Task: estimate the r2SCAN+U result for rhombohedral NiF3 (R-3, #148).
Answer: calculated band gap 1.41 eV

Task: estimate the HSE06 result for LiB3C (Pnma).
Answer: calculated band gap 1.64 eV

Task: estimate the r2SCANh result for monoclinic KLaAlF7 (C2/m, #12).
Answer: calculated band gap 8.83 eV

Q: What does r²SCAN give for triclinic Cs2Sn5S11 (P1, #1) (ISPIN = 1)?
A: The calculated band gap is 1.17 eV.

Task: estimate the r²SCAN result for KRuO3 (R-3m).
Answer: calculated band gap 1.05 eV

As measured, MgSe (F-43m) has a band gap of 4.05 eV (zinc blende, 300 K).
Task: estimate the HSE06 result for zinc-blende MgSe (F-43m, #216).
Answer: calculated band gap 3.67 eV

Task: estimate the r2SCANh result for tetragonal CdAl2GeN4 (I-4, #82).
Answer: calculated band gap 3.07 eV

Q: What does r2SCAN+U give for LiV2O5F (Cm)?
A: The calculated band gap is 2.17 eV.

In experiments on LiCl (NaCl structure, Fm-3m), the band gap is 9.4 eV.
Q: What does DD-r2SCANH give for wurtzite LiCl?
A: The calculated band gap is 9.61 eV.

Task: estimate the HSE06 result for triclinic (H3O)Br·H2O (P1, #1).
Answer: calculated band gap 5.27 eV

Task: estimate the HSE06 result for tetragonal ZrOS.
Answer: calculated band gap 1.63 eV

Q: What does HSE06 give for orthorhombic CaPtSn2O6 (Cmmm, #65)?
A: The calculated band gap is 0.91 eV.

Task: estimate the HSEsol result for monoclinic KSb2 (C2/m, #12).
Answer: calculated band gap 0.66 eV

Q: What does HSE06+D3 give for WIBr2 (Amm2)?
A: The calculated band gap is 1.86 eV.

Task: estimate the HSE06 result for cubic Rb2MoO4 (Fd-3m, #227).
Answer: calculated band gap 6.11 eV

As measured, Fe2O3 (R-3c) has a band gap of 2.2 eV (α, pure).
Task: estimate the r2SCAN+U+rVV10 result for α-Fe2O3 (R-3c, #167).
Answer: calculated band gap 2.44 eV

Q: What does HSE06 give for tetragonal BaGeWN4 (I-4, #82)?
A: The calculated band gap is 3.66 eV.

Q: What does r²SCAN give for trigonal KGd5S6 (P-3m1, #164)?
A: The calculated band gap is 0.00 eV.

Q: What does HSE06 give for trigonal ordered ZnSnAs0.5P1.5 (P3m1, #156)?
A: The calculated band gap is 0.36 eV.

Task: estimate the HSE06 result for rhombohedral CaGa2As2 (R-3m, #166).
Answer: calculated band gap 0.40 eV

Q: What does HSE06 give for cubic KInBr2 (Fm-3m, #225)?
A: The calculated band gap is 3.40 eV.

As measured, Sr3Fe2O5Cl2 (I4/mmm) has an optical gap of 2.2 eV (from a Tauc plot that assumes a direct gap, at room temperature, by spectroscopic ellipsometry, on a single crystal).
Task: estimate the PBE result for tetragonal Sr3Fe2O5Cl2 (I4/mmm, #139).
Answer: calculated band gap 0.96 eV

Task: estimate the HSE06 result for La2CdS2I4 (R-3m).
Answer: calculated band gap 2.92 eV

Task: estimate the r²SCAN result for TiCrBeB3 (Pbam).
Answer: calculated band gap 0.00 eV